Computed values

1. Ta5Se4 [I4/m]: PET-OMAD-S (machine-learned potential) mean atomic volume 18.0 Å3/atom
2. CrRu2ZnHg [Pmmn]: DFT-r2SCAN (remark: doubtful: it includes the strain energy of another functional's geometry) formation energy from the elements 0.21 eV per atom
3. PbSnO3 [I4/mcm]: DFT-HSE06 calculated minimum direct energy gap 3.670 eV [lab value: PbSnO3 (Fd-3m): band gap = 2.8 eV (powder, UV-vis diffuse reflectance)]
4. Nb2MoSe2Te4 [P3m1]: DFT-HSE06 calculated energy gap 0.00 eV
5. CO2 [Pa-3]: r2SCAN-L (remark: doubtful) harmonic average of the effective mass of holes over crystal directions 5.605 mₑ
6. Sr4Mg5La [P4/mmm]: MACE-MPA-0 (machine-learned potential) (remark: without LO-TO splitting) highest-frequency Γ mode without LO–TO splitting 173 cm^-1
7. Tl2SCl4Br2 [I4/mmm], lattice parameters set to Cs2SCl4Br2 values: DFT-PBEsol electron effective mass 0.56 mₑ
8. Mo4CrW5Co2 [C2/m]: DFT-HSE06 D(E) averaged from about 0.4 eV below to about 0.4 eV above E_F 0.817 states/eV per atom
9. Ba2SnTiO6 [Fm-3m]: MACE-MPA-0 (machine-learned potential) mean atomic volume 13.8 Å3/atom
10. In4NAs3 [Pmm2], +1.5% biaxial strain in the (001) plane: DFT-PBEsol mean atomic volume 24.7 Å3/atom
11. Ta4CO2N [P4/mmm]: DFT-r2SCAN D(E) averaged from about 0.4 eV below to about 0.4 eV above E_F 0.414 states/eV per atom
12. W2Mo2SeTe7 [Cm], +2% biaxial (100) strain at constant perpendicular cell length: DFT-HSE06 calculated minimum direct energy gap 1.091 eV
13. YCo3Ni2 [P6/mmm], ↑↑↓: SOGGA net magnetization 0.00 μ_B/atom
14. GeSiC [Ima2]: DFT-r2SCAN formation energy from the elements 0.60 eV per atom
15. HgZn2S2Se [P3m1]: MACE-MPA-0 (machine-learned potential) formation energy from the elements -0.53 eV per atom
16. Au2HgSiS3Se [Cm]: M11 (remark: doubtful) calculated energy gap 5.45 eV
17. Na3CaYSe4 [P-43m]: DFT-PBEsol electron effective mass 0.37 mₑ
18. Cs2Ag2ZrSe4 [C2]: PET-MAD-S 1.6+D3(BJ) (machine-learned potential) mean atomic volume 31.1 Å3/atom
19. Sb2CrO2S3 [I4/mmm], antiferromagnetic order between adjacent (110) planes: DFT-r2SCAN D(E) averaged from about 0.4 eV below to about 0.4 eV above E_F 0.417 states/eV per atom, maximum local spin moment 3.036 μB
20. Pb2Ti4O9F2 [C2/m], (010) plane strained biaxially by -1%: GLLB-SC electron effective mass 2.09 mₑ
21. Cr4Sn [I4/m]: DFT-HSE06 D(E) averaged from about 0.2 eV below to about 0.2 eV above E_F 0.351 states/eV per atom, isotropic shear modulus μ (Hill approximation) 131.4 GPa, Young's modulus (Voigt–Reuss–Hill average) 331.1 GPa, elastic tensor component C11 400.0 GPa, elastic tensor component C12 143.3 GPa, elastic tensor component C13 139.8 GPa
22. Mg2AgGaTe3Se [Cm], Cm chemical order, 50% hetero-pairs: DFT-HSE06 formation energy from the elements -0.75 eV per atom
23. WTi2Si3 [Amm2]: DFT (LDA) (remark: doubtful: it includes the strain energy of another functional's geometry) formation energy from the elements -0.43 eV per atom
24. YbI2 [Pnnm], +1.8% shear strain between [001] and [100]: DFT-HSE06 (remark: doubtful: two programs disagree under PBEsol; 4f levels left out) calculated minimum direct energy gap 4.652 eV